Simulation summary

BaPbO3 (Imma) | DFT-PBEsol | density 8.330 g/cm³ | mean distance to the nearest neighbour 2.270 Å | lattice constant a 6.020 Å | lattice constant b 8.512 Å | lattice constant c 6.109 Å | mean distance from the Pb site to its 6 nearest neighbours 2.170 Å; vs observed: a = 6.02, b = 6.063, c = 8.501 Å (orthorhombic distorted perovskite, ceramic, 300 K, Ibmm setting, X-ray powder diffraction, on the paper's own axes); BaPbO3 (perovskite, Pm-3m): density 8.3 g/cm³
CrMoN$_2$ (P4/mmm, #123) | DFT-PBEsol | density 7.870 g/cm³ | mean distance to the nearest neighbour 2.089 Å | lattice constant a 2.981 Å | lattice constant c 4.179 Å | mean distance from the Mo site to its 6 nearest neighbours 2.102 Å